With r2SCAN+D3(BJ), we obtain for Zr3TaSe7Te (Cm) an atomic volume of 25.3 Å3/atom.
With rVV10, we obtain for the (110) surface of Rb2PtH6 (Fm-3m) (6.0 Å film) a CBM depth below vacuum of 1.49 eV.
Calculations on the neutral point defect Ti_Mo (site 2 of 2) in titanium molybdenum telluride TiMo3Te8 (Cm) (24-atom cell, chemical potentials of the pure elements) with HSE06 hybrid DFT (remark: doubtful: it includes the strain energy of another functional's geometry) yield an E_f of -1.15 eV.
Calculations on the (010) surface of In2Al2AsSb3 (P1) (4.4 Å film) with HSE06 hybrid DFT yield a specific surface energy of 0.42 J/m^2.
With HISS, we obtain for the (100) surface of CdHg2Te3 (I-4m2) (6.9 Å film) a calculated band gap of 1.83 eV.
Calculations on a (110)-oriented surface of Cu-Au-Sn compound CuAu5Sn4 (I4) (film thickness 5.9 Å) with DFT (PBEsol) yield a specific surface energy of 0.58 J/m^2.
Calculations on SrZn2AlSi (I4mm) with PET-MAD-S 1.6 (machine-learned potential) yield a GH of 42.23 GPa, a polycrystalline Young's modulus (Hill) of 103.3 GPa, a C11 of 113.0 GPa, a C12 of 23.06 GPa, a C13 of 43.59 GPa and a C33 of 117.5 GPa.
With HSE06 hybrid DFT, we obtain for the neutral point defect V_Zn (site 2 of 3) in Pt-Cu-Zn compound Pt2Cu3Zn3 (Pmmm) (32-atom cell, chemical potentials of the pure elements) (remark: doubtful: it includes the strain energy of another functional's geometry) an E_f of 1.02 eV.
With r2SCAN+D4, we obtain for AgSi2P3 (Cm) an atomic volume of 19.2 Å3/atom.
Calculations on the (100) surface of BaMgCuAs2 (I-4m2) (6.3 Å film) with WC yield a DOS within ~0.2 eV of EF of 0.356 states/eV per atom.
Calculations on Sc3Ga4Ge2 (P-62m) with PET-MAD-S 1.6 (machine-learned potential) yield a lowest optical phonon frequency at Γ (imaginary shown as negative) of 79.30 cm-1.
Experimentally, K2PtBr4 (P4/mmm) has a static permittivity of 4.2 (along c, far-infrared reflectance). With DFT (PBEsol), we obtain for the potassium platinum bromide K2PtBr4 (P4/mmm) an ε(0) of 5.9.
With DFT (PBEsol), we obtain for the Ti-Au compound TiAu8 (I4/mmm) a DOS within ~0.4 eV of EF of 0.694 states/eV per atom.
Calculations on a (0001)-oriented surface of cobalt silicide Co2Si3 (P-3m1) (film thickness 4.6 Å) with DFT (PBEsol) (remark: doubtful: a missing or small moment may come from starting with too little spin, or none) yield a workfunction of 4.73 eV.
With LAK, we obtain for Sr2Zr3O8 (C2/m) (remark: doubtful: it includes the strain energy of another functional's geometry) an enthalpy of formation of -3.64 eV/atom.
Calculations on MgIn2SeSTe2 (P1) with r2SCAN meta-GGA yield an electron effective mass m* of 0.20 m₀.
Calculations on the hafnium titanium vanadium oxide HfTi2VO8 (Immm) with HISS yield a largest local spin magnetic moment μ_spin of 0.852 Bohr magnetons.
With vdW-DF2, we obtain for As substituting for Si (next to 4 Mo, 1 Si and 4 Ti) in Ti2Mo3Si4 (P21/c) (1 in 16) (remark: doubtful: it includes the strain energy of another functional's geometry) a ΔE_sub of 0.76 eV.
Calculations on a freestanding sheet of TaSeTe (P3m1) (number of layers: 1) with r2SCAN+D3(BJ) yield a mean distance to the closest neighbouring atom of 2.660 angstrom, a thickness d from the bottommost to the topmost atom of 3.425 angstrom and a unit-cell parameter a of 3.593 angstrom.
Calculations on the (001) surface of Mo2Rh2Pt5 (C2/m) (15.6 Å film) with r2SCAN meta-GGA yield a workfunction of 5.02 eV.
Calculations on Cs3Y3Zn3BiSe8 (P1) (close dopant pair) with r2SCAN meta-GGA (remark: doubtful) yield a pair interaction energy (negative = attractive) of -1.349 eV.
Calculations on the point defect Rh_Cu (next to 6 Ag and 6 Cu) in Ag-Cu-Al compound Ag3Cu2Al2 (R3m) (site fraction 1/8) with r2SCAN meta-GGA yield a DOS within ~0.4 eV of EF of 0.304 states/eV per atom.
Calculations on CuInTeS (P1) with PET-OMat-S+D3(BJ) (machine-learned potential) yield a GH of 19.85 GPa, a polycrystalline Young's modulus (Hill) of 53.41 GPa, a frequency of the highest optical mode at Γ in the computed cell of 316.3 cm-1, a Poisson's ratio (Hill) of 0.345, a polycrystalline longitudinal elastic wave velocity vl of 3.868 km s⁻¹ and a S-wave velocity of the polycrystalline material of 1.879 km s⁻¹.
With PET-MAD-S 1.6 (machine-learned potential), we obtain for the Ca-Ir-Rh-Al compound Ca2IrRhAl (Imm2) a bulk modulus B0 of 84 GPa.
With SevenNet-0 (machine-learned potential), we obtain for the (110) surface of RhNi4 (I4/m) (4.0 Å film) a specific surface energy of 2.33 J/m^2.
Calculations on the neutral point defect V_Cl (site 1 of 2) in Rb2PdCl3I (Amm2) (supercell of 28 atoms) with HSE06 hybrid DFT yield a calculated electronic gap between occupied and empty levels of 1.489 eV, a total magnetization of the cell of 1 Bohr magnetons and a largest local spin magnetic moment μ_spin of 0.632 Bohr magnetons.
With PET-OMat-S (machine-learned potential), we obtain for the point defect Ga_Pt in Ti2RhPtCu2Al2 (P-4m2) (site fraction 1/4) a ΔE_sub of 1.76 eV.
Calculations on the Ta-Co-Ni compound Ta4CoNi (Cmme) with MACE-MPA-0 (machine-learned potential) yield an atomic volume of 15.7 Å3/atom.
Calculations on the Mg-Ag-Cu compound MgAg2Cu (I4/mmm) with PET-MAD-S 1.6 (machine-learned potential) yield an enthalpy of formation of -0.06 eV/atom.
Calculations on the Co-Ga-Al compound CoGa2Al6 (P-62m) with PET-OMat-S (machine-learned potential) yield a lowest optical phonon frequency at Γ (imaginary shown as negative) of 90.62 cm-1.
With DFT-LDA, we obtain for TiNb2Mn3 (P4/mmm) a DOS within ~0.4 eV of EF of 0.701 states/eV per atom.
Calculations on a (001)-oriented surface of titanium nickel phosphide TiNi4P2 (P42/mnm) (film thickness 5.3 Å) with DFT (PBEsol) yield a DOS within ~0.2 eV of EF of 1.050 states/eV per atom.